crystal & symmetry & case & method & theoretical band gap [eV] & measured \\
\hline
ZrTiO4 & Pmn21 & (100) surface, 5.8 Å film & DFT (PBEsol) & 4.11 & bulk ZrTiO4 (alloy, Pbcn): band gap 3.65 eV (diffuse reflectance at room temperature) \\